Simulation summary

1. MnHgC4N4S4 [P1], neutral N vacancy, 28-atom cell, from the pure elements: DFT (r2SCAN) defect formation enthalpy ΔH$_f$ 2.93 eV
2. tetragonal Ca-Pd-Al compound Ca$_3$Pd$_4$Al$_4$ [I-42m, #121], neutral vacant calcium site, 33-atom host supercell, chemical potentials taken from the elemental phases: DFT (r2SCAN) defect formation enthalpy ΔH$_f$ 2.73 eV
3. tetragonal copper zinc oxide (Cu$_2$ZnO$_4$) [I4$_1$/amd, #141], cadmium-on-zinc substitution, 1 out of 4: DFT-PBEsol (remark: not the ground state) substitution energy 1.07 eV
4. tetragonal CaCo$_2$GeSi [I4mm, #107]: DFT-PBEsol compression modulus 116 GPa
5. wurtz-stannite Cu$_2$MgS$_4$Si: DFT (r2SCAN) computed largest energy gap near the Fermi level 2.249 eV, computed HOMO-LUMO gap 2.249 eV; vs lab value: optical gap = 3.2 eV (at an unstated temperature, by diffuse reflectance)
6. rhombohedral magnesium hafnium arsenide (MgHfAs$_2$) [R3m, #160], selenium-on-arsenic substitution (site 1 of 2), 1 out of 32: DFT-PBEsol substitution energy -0.80 eV
7. Pt3Ag2 [P1], neutral Ag vacancy (site 3 of 4), 30-atom cell: MS-B86bl DOS within ~0.4 eV of E$_F$ 0.907 states/eV per atom
8. (11-20) trigonal CoLaO$_6$Po surface [P312, #149], film 10.4 angstroms in thickness: hybrid DFT (HSE06) EA 5.48 eV
9. orthorhombic CO$_3$Sr [Ama2, #40]: DFT-PBEsol compression modulus 45 GPa; vs lab value: CO3Sr (strontianite (aragonite type), Pnma): bulk modulus = 59 GPa (single crystal, 298 K, adiabatic, from single-crystal stiffnesses, Brillouin spectroscopy)
10. CrPtNi3 [C2/m], (100) surface, 19.0 Å film: DFT (r2SCAN) specific surface energy 2.24 J/m2
11. monoclinic Fe-Pt-Ni compound FePt$_2$Ni [C2/m, #12]: HLE17 DOS within ~0.4 eV of E$_F$ 0.856 states/eV per atom, near-E$_F$ spin polarization -69.19 %, maximum local spin moment 3.304 μB
12. monoclinic At$_2$Br [C2, #5], sheet, 4 monolayers: DFT (LDA) computed bandgap energy 0.65 eV